Simulation summary

compound	space group	case	lab value	functional	remark	result
beta-Al2TiO5	Cmcm	+2.4% biaxial strain in the (001) plane	-	r2SCAN	doubtful	energy relative to the unstrained structure 13.82 meV/atom
ZrCoGa5	P4/mmm	on the lattice of LuCoGa5	-	PBEsol	-	electronic density of states near the Fermi level (within about 0.2 eV) 0.385 states/eV per atom
LiZnGe	No. 194	-	-	PBEsol	without LO-TO splitting	highest phonon wavenumber at q = 0 (without LO–TO splitting) 339 cm⁻¹
Mg2CdBr6	No. 12	-	-	rev-vdW-DF2	-	m_e* 0.34 m_0
VPd2Au	Cmcm	-	-	HSE06	not the ground state; doubtful	volume 15.7 A^3/atom
BaIrSiO6	No. 149	+4.5% shear strain between [0001] and [11-20]	-	PBEsol	doubtful	energy relative to the unstrained structure 2.851 meV/atom; stress in shear 1.461 GPa
magnesium metasilicate	No. 14	+2% biaxial strain in the (100) plane	unstrained MgSiO3 (R-3): highest zone-centre phonon 802 cm⁻¹ (powder, 293 K, Raman spectroscopy)	PBEsol	without LO-TO splitting	highest phonon wavenumber at q = 0 (without LO–TO splitting) 1106 cm⁻¹
VZnCd2Al3	No. 12	-	-	PBEsol	-	ΔH_f 0.00 eV per atom